Simulation summary

formula; symmetry; system; functional; result; experiment
ordered WS1.25Se0.75; P3m1, #156; -2% (0001) biaxial strain; PBE+D3(BJ); "lattice parameter along the a axis 3.134 Å; c 24.92 Å; crystallographic density D_x 8.871 g/cm³; average nearest-neighbor distance ⟨d_NN⟩ 2.429 Å; shortest bond length from Se to its first coordination sphere 2.517 Å; distance from Se to its farthest first-shell neighbor 2.518 Å"; -
SbP4TaO10; Pc, #7; -0.5% (010) biaxial strain; GGA-PBE; "lattice parameter along the a axis 7.835 Å; b lattice parameter 10.12 Å; c 6.734 Å; crystallographic density D_x 3.978 g/cm³; average nearest-neighbor distance ⟨d_NN⟩ 1.676 Å; shortest bond length from O to its first coordination sphere 1.584 Å"; -
orthorhombic CaCl2; Pnnm, #58; -2.4% (010) biaxial strain; GGA-PBE; "lattice parameter along the a axis 6.247 Å; b lattice parameter 6.669 Å; c 4.095 Å; crystallographic density D_x 2.160 g/cm³; average nearest-neighbor distance ⟨d_NN⟩ 2.741 Å; shortest bond length from Cl to its first coordination sphere 2.741 Å"; "CaCl2 (Pnnm): a = 6.261, b = 6.429, c = 4.167 Å (298 K, X-ray powder diffraction, on the paper's own axes); unstrained CaCl2 (hydrophilite, Pnnm): density = 2.152 g/cm³ (288 K)"
ordered Mg0.5Zn0.5O; P3m1, #156; -; DFT-LDA; "lattice parameter along the a axis 3.230 Å; c 20.30 Å; crystallographic density D_x 4.406 g/cm³; average nearest-neighbor distance ⟨d_NN⟩ 1.951 Å; shortest bond length from O to its first coordination sphere 1.941 Å; distance from O to its farthest first-shell neighbor 1.968 Å"; -
GeBiSbSe4; -; 2D sheet; GGA-PBE; "lattice parameter along the a axis 4.090 Å; b lattice parameter 7.179 Å; average nearest-neighbor distance ⟨d_NN⟩ 2.729 Å; height difference Δz between the highest and lowest atoms 10.34 Å"; -
Mg3CdZn4O8; Pm; -; r²SCAN; "lattice parameter along the a axis 5.238 Å; b lattice parameter 6.622 Å; c 5.689 Å; crystallographic density D_x 4.837 g/cm³; average nearest-neighbor distance ⟨d_NN⟩ 1.976 Å; β (conventional cell) 90.01 deg"; -
LaB6; Pm-3m, #221; at 2 GPa; r²SCAN; "lattice parameter along the a axis 4.137 Å; crystallographic density D_x 4.778 g/cm³; average nearest-neighbor distance ⟨d_NN⟩ 1.851 Å; shortest bond length from B to its first coordination sphere 1.653 Å; distance from B to its farthest first-shell neighbor 1.757 Å; relative volume change -1.086 %"; "LaB6 (Pm-3m) at ambient pressure: density = 4.76 g/cm³; LaB6 (cubic, CsCl type, Pm-3m) at ambient pressure: a = 4.153 Å"
MgCu2-type ZrW2; -; -; GGA-PBEsol; "lattice parameter along the a axis 7.583 Å; crystallographic density D_x 13.98 g/cm³; average nearest-neighbor distance ⟨d_NN⟩ 2.835 Å"; a = 7.63 Å (C15), density = 14.31 g/cm³ (Cu2Mg type)